AlN2Sc [C2/m]
functional: DFT (r2SCAN)
lattice parameter a: 15.76 Å
unit cell dimension b: 3.033 Å
c-axis lattice parameter: 5.286 Å
density ρ: 4.173 g cm⁻³
mean NN distance: 2.106 Å
angle β between the conventional lattice vectors a and c: 109.2 °

LaBiSc2O6 [I-42m]
functional: DFT (PBE)
lattice parameter a: 5.728 Å
c-axis lattice parameter: 8.170 Å
density ρ: 6.614 g cm⁻³
mean NN distance: 2.160 Å

BiSb3Se4Te2 [Pm], +1.6% biaxial strain in the (001) plane
functional: PBE+D3(BJ)
lattice parameter a: 7.295 Å
unit cell dimension b: 4.201 Å
c-axis lattice parameter: 9.706 Å
density ρ: 6.604 g cm⁻³
mean NN distance: 2.866 Å
shortest Bi–neighbor distance in the first coordination shell: 2.913 Å

C5Si4Sn [P3m1], +1% biaxial strain in the (11-20) plane
functional: DFT (PBE)
lattice parameter a: 3.214 Å
c-axis lattice parameter: 13.27 Å
density ρ: 4.098 g cm⁻³
mean NN distance: 1.922 Å
shortest Sn–neighbor distance in the first coordination shell: 2.077 Å
maximum distance from Sn to its first-shell neighbors: 2.238 Å

Cd3O8Sn5 [P4mm]
functional: PBE+D3(BJ)
lattice parameter a: 4.042 Å
c-axis lattice parameter: 17.23 Å
density ρ: 6.247 g cm⁻³
mean NN distance: 2.240 Å

w-BN [P63mc]
functional: DFT (PBEsol)
lattice parameter a: 2.542 Å
c-axis lattice parameter: 4.205 Å
density ρ: 3.501 g cm⁻³
mean NN distance: 1.560 Å
lab value: a = 2.55, c = 4.215 Å (wurtzite (B4), X-ray powder diffraction), density = 3.49 g/cm³ (wurtzite, calculated from X-ray data)

Ge5Sn [I-4m2]
functional: DFT (r2SCAN)
lattice parameter a: 4.118 Å
c-axis lattice parameter: 17.52 Å
density ρ: 5.385 g cm⁻³
mean NN distance: 2.504 Å

Co3NiSi4 [R3], -1.2% uniaxial strain along [0001]
functional: DFT-LDA
lattice parameter a: 6.199 Å
c-axis lattice parameter: 7.512 Å
density ρ: 6.931 g cm⁻³
mean NN distance: 2.293 Å
shortest Ni–neighbor distance in the first coordination shell: 2.305 Å
maximum distance from Ni to its first-shell neighbors: 2.685 Å

Se2Ta, ultrathin sheet
functional: DFT (PBE)
lattice parameter a: 3.473 Å
mean NN distance: 2.614 Å
thickness between the outermost atoms: 3.354 Å
shortest Se–neighbor distance in the first coordination shell: 2.614 Å
maximum distance from Se to its first-shell neighbors: 2.614 Å

MoReS2Se2 [P-6m2]
functional: PBE+D3(BJ)
lattice parameter a: 3.258 Å
c-axis lattice parameter: 12.17 Å
density ρ: 7.487 g cm⁻³
mean NN distance: 2.457 Å

Co3Ge5Y2 [C2/c]
functional: DFT (PBE)
lattice parameter a: 11.08 Å
unit cell dimension b: 11.79 Å
c-axis lattice parameter: 5.752 Å
angle β between the conventional lattice vectors a and c: 119.3 °

SrAg2Hg [Cmcm], +2.4% uniaxial strain along [001]
functional: DFT (PBE)
lattice parameter a: 4.795 Å
unit cell dimension b: 11.18 Å
c-axis lattice parameter: 7.613 Å
density ρ: 8.202 g cm⁻³
mean NN distance: 2.997 Å
shortest Sr–neighbor distance in the first coordination shell: 3.302 Å

CdMnO6Si2 [C2/c]
functional: PBE+U
lattice parameter a: 10.27 Å
unit cell dimension b: 9.750 Å
c-axis lattice parameter: 5.513 Å
angle β between the conventional lattice vectors a and c: 110.2 °

Fe3Mn5 [I4/mmm]
functional: DFT (PBEsol)
remark: doubtful
lattice parameter a: 4.857 Å
c-axis lattice parameter: 6.881 Å
density ρ: 9.046 g cm⁻³
mean NN distance: 2.429 Å

Cu2GaAlO4 [P-3m1]
functional: DFT (PBEsol)
lattice parameter a: 2.909 Å
c-axis lattice parameter: 11.35 Å
density ρ: 5.745 g cm⁻³
mean NN distance: 1.871 Å
shortest Ga–neighbor distance in the first coordination shell: 1.972 Å
maximum distance from Ga to its first-shell neighbors: 1.972 Å

AlBi2FeO6 [R3]
functional: DFT (PBE)
lattice parameter a: 5.549 Å
c-axis lattice parameter: 13.87 Å
density ρ: 8.036 g cm⁻³
mean NN distance: 2.009 Å
shortest Fe–neighbor distance in the first coordination shell: 1.967 Å
maximum distance from Fe to its first-shell neighbors: 2.198 Å

In3AsSb2 [P3m1]
functional: DFT (PBEsol)
lattice parameter a: 4.511 Å
c-axis lattice parameter: 11.05 Å
density ρ: 5.649 g cm⁻³
mean NN distance: 2.728 Å

O2Si [P6_222]
functional: DFT (r2SCAN)
lattice parameter a: 5.062 Å
c-axis lattice parameter: 5.544 Å
density ρ: 2.433 g cm⁻³
mean NN distance: 1.609 Å
shortest O–neighbor distance in the first coordination shell: 1.609 Å
maximum distance from O to its first-shell neighbors: 1.609 Å
lab value: a = 4.999, c = 5.459 Å (β-quartz), density = 2.53 g/cm³ (β-quartz, high-temperature form)

Al3As2InP2 [Pmm2], -0.8% uniaxial strain along [100]
functional: DFT (r2SCAN)
lattice parameter a: 3.973 Å
unit cell dimension b: 4.018 Å
c-axis lattice parameter: 11.42 Å
density ρ: 3.714 g cm⁻³
mean NN distance: 2.423 Å
shortest As–neighbor distance in the first coordination shell: 2.443 Å

InBSb2 [P-4m2], -1% biaxial strain in the (001) plane
functional: DFT (PBE)
lattice parameter a: 4.069 Å
c-axis lattice parameter: 6.317 Å
density ρ: 5.861 g cm⁻³
mean NN distance: 2.487 Å
shortest Sb–neighbor distance in the first coordination shell: 2.384 Å
maximum distance from Sb to its first-shell neighbors: 2.384 Å

Pb2ZrTiO6 [P4mm]
functional: DFT (PBEsol)
lattice parameter a: 5.634 Å
c-axis lattice parameter: 4.263 Å
density ρ: 7.968 g cm⁻³
mean NN distance: 2.038 Å

Zr3TaC4 [R-3m]
functional: DFT (PBE)
lattice parameter a: 3.283 Å
c-axis lattice parameter: 32.26 Å
density ρ: 8.316 g cm⁻³
mean NN distance: 2.306 Å

Co2EuNiSn2 [P-62m]
functional: PBE+U
lattice parameter a: 9.370 Å
c-axis lattice parameter: 4.311 Å

C5NbTa4 [R-3m], +1% biaxial strain in the (0001) plane
functional: DFT-LDA
lattice parameter a: 3.161 Å
c-axis lattice parameter: 38.04 Å
density ρ: 13.27 g cm⁻³
mean NN distance: 2.219 Å
shortest C–neighbor distance in the first coordination shell: 2.212 Å
maximum distance from C to its first-shell neighbors: 2.230 Å

rock-salt PSn [Fm-3m]
functional: DFT (PBEsol)
lattice parameter a: 5.515 Å
density ρ: 5.928 g cm⁻³
mean NN distance: 2.757 Å
lab value: a = 5.536 Å (NaCl type, high-pressure phase quenched to ambient, powder X-ray diffraction), density = 5.86 g/cm³ (NaCl type, high-pressure phase quenched to ambient, powder X-ray diffraction)

Mo3NiTi2 [P3m1], at 2.5 GPa
functional: DFT (PBEsol)
lattice parameter a: 2.717 Å
c-axis lattice parameter: 13.82 Å
density ρ: 8.311 g cm⁻³
mean NN distance: 2.646 Å
shortest Mo–neighbor distance in the first coordination shell: 2.625 Å
maximum distance from Mo to its first-shell neighbors: 2.905 Å

Fe2MnNi7Pd2 [P4mm], -1% biaxial strain in the (001) plane
functional: DFT (PBEsol)
lattice parameter a: 3.562 Å
c-axis lattice parameter: 10.78 Å
density ρ: 9.599 g cm⁻³
mean NN distance: 2.482 Å
shortest Fe–neighbor distance in the first coordination shell: 2.440 Å
maximum distance from Fe to its first-shell neighbors: 2.579 Å

AgInLi4Sn2 [R-3m]
functional: DFT (PBE)
lattice parameter a: 4.721 Å
c-axis lattice parameter: 23.16 Å
density ρ: 5.436 g cm⁻³
mean NN distance: 2.831 Å
shortest Ag–neighbor distance in the first coordination shell: 2.834 Å
maximum distance from Ag to its first-shell neighbors: 2.880 Å

Gd2O5Te2Ti2 [I4/mmm]
functional: PBE+U
lattice parameter a: 3.888 Å
c-axis lattice parameter: 27.62 Å

GdFe8AsP4 [Pmmn]
functional: PBE+U
lattice parameter a: 3.578 Å
unit cell dimension b: 10.61 Å
c-axis lattice parameter: 9.255 Å

wurtzite BeTe [P6_3mc]
functional: DFT (PBE)
lattice parameter a: 3.991 Å
c-axis lattice parameter: 6.587 Å
density ρ: 4.994 g cm⁻³
mean NN distance: 2.450 Å
shortest Te–neighbor distance in the first coordination shell: 2.450 Å
maximum distance from Te to its first-shell neighbors: 2.461 Å
lab value: BeTe (zincblende, F-43m): density = 5.09 g/cm³ (calculated (X-ray) density)

Cs2Cu2Se4Ti [P4_2/mcm], -1% biaxial strain in the (001) plane
functional: DFT (PBEsol)
lattice parameter a: 5.726 Å
c-axis lattice parameter: 14.34 Å
density ρ: 5.345 g cm⁻³
mean NN distance: 2.679 Å
shortest Cs–neighbor distance in the first coordination shell: 3.626 Å
maximum distance from Cs to its first-shell neighbors: 4.153 Å
lab value: unstrained Cs2Cu2Se4Ti (P42/mcm): a = 5.852 Å (153 K, X-ray diffraction)